Computed values

| Compound | Symmetry | Case | measured | Functional | Remark | Result |
|---|---|---|---|---|---|---|
| Pb₂ZrHfO₆ | P4mm, tetragonal | - | - | LDA | - | mean electron effective mass 0.33 electron masses |
| tiemannite (mercury selenide) | - | +1.2% biaxial strain parallel to (111) | unstrained HgSe (F-43m): highest zone-centre phonon = 133 cm⁻¹ (90 K, Raman scattering) | LDA | without LO-TO splitting | highest zone-center phonon frequency 134 cm⁻¹ |
| Ca₂TiRuO₆ | Pmm2, orthorhombic | - | - | MACE-MPA-0 (machine-learned potential) | without LO-TO splitting | highest zone-center phonon frequency 715 cm⁻¹ |
| zircon-type ZrSiO₄ | - | -1.5% biaxial strain parallel to (100) | unstrained ZrSiO4 (I41/amd): volume = 10.94 Å³/atom (diffraction) | rigid-ion Morse (force field) | - | volume 10.7 Å³ per atom |
| NiAuSn₈ | C222, orthorhombic | +2% biaxial strain parallel to (001) | - | LDA | - | volume 23.4 Å³ per atom |
| TiNbVN₃ | Imm2, orthorhombic | - | - | LDA | doubtful: it includes the strain energy of another functional's geometry | formation energy -1.61 eV per atom |
| InAlAsSb | Pmm2, orthorhombic | -1% biaxial strain parallel to (001) | - | PBE | - | longest distance from Al to its first shell of neighbours 2.665 Å; strain normal to the (001) plane 1.001 % |
| Hf₅ZrN₆ | P2/m, monoclinic | uniaxially strained by -1% along [010] | - | PET-MAD-S 1.6 (machine-learned potential) | - | volume 11.7 Å³ per atom |
| K2NiF4-type Sr₂HfO₄ | - | +1.6% biaxial strain parallel to (100) | - | MACE-MPA-0 (machine-learned potential) | - | energy relative to the unstrained cell 6.648 meV/atom; mean in-plane stress, positive in tension 4.151 GPa |
| GeBiSb3S7 | P3m1 | - | - | rVV10 | without LO-TO splitting | highest zone-center phonon frequency 266 cm⁻¹ |
| Mg₃Zn₂O₅ | R3̄m, rhombohedral | - | - | PBEsol | - | calculated smallest direct gap 2.837 eV |
| In₃Li₅O₄ | Cm, monoclinic | - | - | MACE-MPA-0 (machine-learned potential) | - | lowest optical phonon at the zone centre (negative if imaginary) -77.40 cm⁻¹ |
| ScGa3O6 | R3 | - | - | mBJ | - | mean electron effective mass 0.42 electron masses |
| BeSnCTe | I212121 | - | - | PET-MAD-S 1.6 (machine-learned potential) | - | volume 19.3 Å³ per atom |
| BAl₃N₂P₂ | Pm, monoclinic | - | - | PET-OMat-S (machine-learned potential) | - | lowest optical phonon at the zone centre (negative if imaginary) 150.1 cm⁻¹ |
| MnCl2 | C2/m | +1.5% shear strain between [100] and [010] | - | LDA | - | net magnetic moment 0.00 μB per atom |
| W₂Mo₂Se₃Te₅ | Pm, monoclinic | uniaxially strained by +1.5% along [010] | - | PBE+D3(BJ) | - | lattice constant a 6.118 Å; lattice constant b 3.447 Å; lattice constant c 12.95 Å; density 8.731 g/cm³; mean distance to the nearest neighbour 2.658 Å; shortest distance from Se to its first shell of neighbours 2.534 Å |
| CoPd₂Ni | Cm, monoclinic | - | - | EAM (force field) | - | shear modulus (Hill average) 51.71 GPa; Young's modulus (Hill average) 141.1 GPa; Poisson's ratio (Hill average) 0.364; longitudinal speed of sound in a polycrystal 4.817 km/s; transverse speed of sound in a polycrystal 2.226 km/s; elastic Debye temperature 316.3 K |
| Hf2ZrGeO8 | Pmm2 | - | - | PBE | - | calculated band gap 1.02 eV |
| ZrNbSiN | R3m, rhombohedral | - | - | PBE | - | volume 14.9 Å³ per atom |
| Al₂Zr₂O₇ | C2/m, monoclinic | pressurized to 8 GPa | - | PBEsol | - | volume 11.5 Å³ per atom |
| GaAl3N4 | P3m1 | -1% biaxial strain in the (0001) plane | - | PBEsol | - | static dielectric constant 8.8 |
| BeZnSnGeP₄ | I4̄, tetragonal | [001], [110] shear strain component = +2.25% | - | HSE06@PBE | - | calculated smallest direct gap 1.820 eV |
| cesium tin bromide (CsSnBr₃) | Pm3̄m, cubic | lattice fixed to that of CsSnI₃ | - | PBE+SOC | - | bulk modulus 7 GPa |
| Hf₂Ta₃Nb₂C₇ | I4mm, tetragonal | +2% biaxial strain parallel to (001) | - | MACE-MPA-0 (machine-learned potential) | - | energy relative to the unstrained cell 20.94 meV/atom; mean in-plane stress, positive in tension 13.81 GPa |
| NiSn₈Sb | C222, orthorhombic | - | - | PBEsol | - | formation energy -0.05 eV per atom |
| ZrSSe | - | sheet, +2% biaxial strain in its plane | - | PBEsol | doubtful | ionization potential 5.99 eV |
| Ag2Cu3NiSn2 | Pm | +3% biaxial strain in the (100) plane | - | PET-OMat-S (machine-learned potential) | - | volume 16.1 Å³ per atom |
| HfZr₂TiN₄ | Pmm2, orthorhombic | -1.5% biaxial strain parallel to (001) | - | MACE-MPA-0 (machine-learned potential) | - | energy relative to the unstrained cell 7.817 meV/atom; mean in-plane stress, positive in tension -7.386 GPa |
| Pt6InP | P4/mmm | - | - | PBE | - | formation energy -0.13 eV per atom |
| PbHgSSe | P4/mmm, tetragonal | - | - | LDA | - | volume 23.4 Å³ per atom |
| indium(I) chloride (InCl) | Cmcm, orthorhombic | uniaxially strained by +2.4% along [010] | - | HSE06@PBE | - | calculated band gap 1.27 eV |